DFT results

According to r2SCAN, Co3NiCu2 (space group P4mm) (+0.5% biaxial strain in the (001) plane) has a net spin moment of 1.0 μB per atom.
At the PBEsol+U level, tetragonal Sn3AgAu4Eu2 (space group No. 115) shows a net spin moment of 1.4 μB per atom.
According to r2SCAN, tetragonal FeMo4W5 (space group No. 123) (lattice parameters set to Nb5Mo4Fe values) has a net spin moment of 0.2 μB per atom.
At the PBEsol level, orthorhombic CoW5 (space group No. 65) shows a net spin moment of 0.3 μB per atom.
At the BLYP level, monoclinic HNiOCl (space group No. 8) (spiral order, spins rotating in 120° steps) shows a net spin moment of 0.0 μB per atom.
According to PBEsol, Cr3HfCN3 (space group P4/mmm) has a net spin moment of 0.9 μB per atom.
According to PBEsol, L12-ordered Pt3Co (+1% strain applied along the [001] axis) has a net spin moment of 0.7 μB per atom. Measurements on unstrained Co0.25Pt0.75 (Pm-3m) find a saturation moment per atom of 0.61 μB.
At the r2SCAN+SOC level, tetragonal Al8Fe4U (space group No. 139) (remark: doubtful) shows a net spin moment of 0.3 μB per atom.
According to r2SCAN, BaFeCoO6 (space group P312) (at 1.5 GPa) has a net spin moment of 0.6 μB per atom.
According to SCAN+rVV10, PbMn2F6 (space group P-31m) (spins alternating (11-20) planes) has a net spin moment of 0.0 μB per atom.
At the TASK level, wolframite-type MoNiO4 shows a net spin moment of 0.3 μB per atom.
At the PBEsol level, orthorhombic Mo2MgO4 (space group No. 74) shows a net spin moment of 0.0 μB per atom.
At the SOGGA level, rhombohedral CuPrO3 (space group No. 167) shows a net spin moment of 0.3 μB per atom.
At the r2SCAN level, corundum-type V2O3 (space group R-3c) (+1% biaxial strain in the (11-20) plane) shows a net spin moment of 0.8 μB per atom.
At the PBEsol level, tetragonal UGeSe (space group No. 139) (+1.5% strain along [001], no Poisson relaxation) shows a net spin moment of 0.6 μB per atom.
According to PBEsol, rhombohedral Gd3CdO (space group No. 166) (-3% strain along [0001], no Poisson relaxation) has a net spin moment of 0.0 μB per atom.